{"formula": "GaAl2N3", "sg": "P63mc", "xc": "DFT-PBEsol", "computed lowest direct bandgap [eV]": 3.164, "measured": "GaAl2N3 (alloy, P63mc): band gap = 4.87 eV (film, optical transmittance and reflectance)"}
{"formula": "ScGaAl2N4", "sg": "R3m", "xc": "DFT-PBEsol", "computed lowest direct bandgap [eV]": 2.711}